With PET-OMat-S (machine-learned potential), we obtain for SrAl2C2 in P-3m1, trigonal (-1% biaxial strain in the (0001) plane) a lattice thermal conductivity at 300 K, averaged over x, y and z of 19.13 W m-1 K-1, an in-plane (⊥ c) lattice thermal conductivity at 300 K of 23.06 W m-1 K-1, a lattice thermal conductivity κ_L along c at 300 K of 11.27 W m-1 K-1 and an average lattice thermal conductivity of the isotopically pure crystal at 300 K of 19.31 W m-1 K-1.
Calculations on antifluorite Na2S with r²SCAN yield a lattice thermal conductivity at 300 K, averaged over x, y and z of 7.062 W m-1 K-1 and an average lattice thermal conductivity of the isotopically pure crystal at 300 K of 7.086 W m-1 K-1.
With PET-OMAD-S+D3(BJ) (machine-learned potential), we obtain for GeSiC2 in P-6m2, hexagonal a lattice thermal conductivity at 300 K, averaged over x, y and z of 41.76 W m-1 K-1, an in-plane (⊥ c) lattice thermal conductivity at 300 K of 61.04 W m-1 K-1, a lattice thermal conductivity κ_L along c at 300 K of 3.221 W m-1 K-1 and an average lattice thermal conductivity of the isotopically pure crystal at 300 K of 44.35 W m-1 K-1.
With PET-MAD-S 1.6 (machine-learned potential), we obtain for CsCl-type BaTe (at 6 GPa) a lattice thermal conductivity at 300 K, averaged over x, y and z of 5.935 W m-1 K-1 and an average lattice thermal conductivity of the isotopically pure crystal at 300 K of 6.084 W m-1 K-1.
With GGA-PBEsol, we obtain for B3N2P in I-4m2, tetragonal (-1.5% biaxial strain in the (110) plane) (remark: doubtful) a lattice thermal conductivity at 300 K, averaged over x, y and z of 230.7 W m-1 K-1, an in-plane (⊥ c) lattice thermal conductivity at 300 K of 257.0 W m-1 K-1 and an average lattice thermal conductivity of the isotopically pure crystal at 300 K of 256.0 W m-1 K-1.
With PET-OMat-S+D3(BJ) (machine-learned potential), we obtain for MgZn2Te3 in Cmc21 a lattice thermal conductivity at 300 K, averaged over x, y and z of 9.099 W m-1 K-1 and an average lattice thermal conductivity of the isotopically pure crystal at 300 K of 9.390 W m-1 K-1.
With r²SCAN, we obtain for ZnCd3O4 in P-43m, cubic a lattice thermal conductivity at 300 K, averaged over x, y and z of 9.857 W m-1 K-1 and an average lattice thermal conductivity of the isotopically pure crystal at 300 K of 10.17 W m-1 K-1.
Calculations on NaLaSe2 in R-3m, rhombohedral with PET-OMat-S (machine-learned potential) yield a lattice thermal conductivity at 300 K, averaged over x, y and z of 2.453 W m-1 K-1, an in-plane (⊥ c) lattice thermal conductivity at 300 K of 3.159 W m-1 K-1, a lattice thermal conductivity κ_L along c at 300 K of 1.043 W m-1 K-1 and an average lattice thermal conductivity of the isotopically pure crystal at 300 K of 2.477 W m-1 K-1.
Calculations on Sc2InGaN4 in R3m, rhombohedral with GGA-PBEsol (remark: doubtful) yield a lattice thermal conductivity at 300 K, averaged over x, y and z of 5.729 W m-1 K-1, a lattice thermal conductivity κ_L along c at 300 K of 3.476 W m-1 K-1 and an average lattice thermal conductivity of the isotopically pure crystal at 300 K of 5.740 W m-1 K-1.
With r²SCAN, we obtain for YSc2Ga2N5 in R-3m, rhombohedral (remark: doubtful) a lattice thermal conductivity at 300 K, averaged over x, y and z of 4.946 W m-1 K-1, a lattice thermal conductivity κ_L along c at 300 K of 3.201 W m-1 K-1 and an average lattice thermal conductivity of the isotopically pure crystal at 300 K of 4.959 W m-1 K-1.
In the lab, CdSe (wurtzite, P63mc) shows a thermal conductivity of 6.2 W/(m K) (single crystal). Calculations on cubic CdSe in F-43m, cubic with PET-OMat-S (machine-learned potential) yield a lattice thermal conductivity at 300 K, averaged over x, y and z of 10.37 W m-1 K-1 and an average lattice thermal conductivity of the isotopically pure crystal at 300 K of 10.68 W m-1 K-1.
In the lab, unstrained CrSi2 (P6222) shows a thermal conductivity of 10.6 W/(m K) (293 K), a thermal conductivity of 10.5 W/(m K) (single crystal, in the basal plane, 300 K, less the electrons' part) and a thermal conductivity of 14.5 W/(m K) (single crystal, along c, 300 K, less the electrons' part). With PET-OMat-S (machine-learned potential), we obtain for C40 CrSi2 (-1% biaxial strain in the (0001) plane) a lattice thermal conductivity at 300 K, averaged over x, y and z of 21.98 W m-1 K-1, an in-plane (⊥ c) lattice thermal conductivity at 300 K of 21.45 W m-1 K-1, a lattice thermal conductivity κ_L along c at 300 K of 23.03 W m-1 K-1 and an average lattice thermal conductivity of the isotopically pure crystal at 300 K of 22.92 W m-1 K-1.
With GGA-PBEsol, we obtain for SnGeSi4 in I-4m2, tetragonal (+1.2% shear strain between [110] and [001]) (remark: doubtful: the differences between the cells may be largely numerical noise or rounding) a lattice thermal conductivity at 300 K, averaged over x, y and z of 32.17 W m-1 K-1, an in-plane (⊥ c) lattice thermal conductivity at 300 K of 36.98 W m-1 K-1, a lattice thermal conductivity κ_L along c at 300 K of 22.55 W m-1 K-1 and an average lattice thermal conductivity of the isotopically pure crystal at 300 K of 35.98 W m-1 K-1.
With GGA-PBEsol, we obtain for AlGaN2 in P4/nmm, tetragonal (4 + 4 superlattice) a lattice thermal conductivity at 300 K, averaged over x, y and z of 11.96 W m-1 K-1, an in-plane (⊥ c) lattice thermal conductivity at 300 K of 12.48 W m-1 K-1, a lattice thermal conductivity κ_L along c at 300 K of 10.90 W m-1 K-1 and an average lattice thermal conductivity of the isotopically pure crystal at 300 K of 12.01 W m-1 K-1.
With PET-OMat-S (machine-learned potential), we obtain for wurtzite MgTe in P63mc a lattice thermal conductivity at 300 K, averaged over x, y and z of 12.02 W m-1 K-1, an in-plane (⊥ c) lattice thermal conductivity at 300 K of 11.50 W m-1 K-1, a lattice thermal conductivity κ_L along c at 300 K of 13.05 W m-1 K-1 and an average lattice thermal conductivity of the isotopically pure crystal at 300 K of 12.47 W m-1 K-1.
With PET-OMat-S (machine-learned potential), we obtain for GaAl2N3 in P-3m1, trigonal (at 8 GPa) a lattice thermal conductivity at 300 K, averaged over x, y and z of 20.83 W m-1 K-1, an in-plane (⊥ c) lattice thermal conductivity at 300 K of 22.35 W m-1 K-1, a lattice thermal conductivity κ_L along c at 300 K of 17.80 W m-1 K-1 and an average lattice thermal conductivity of the isotopically pure crystal at 300 K of 21.03 W m-1 K-1.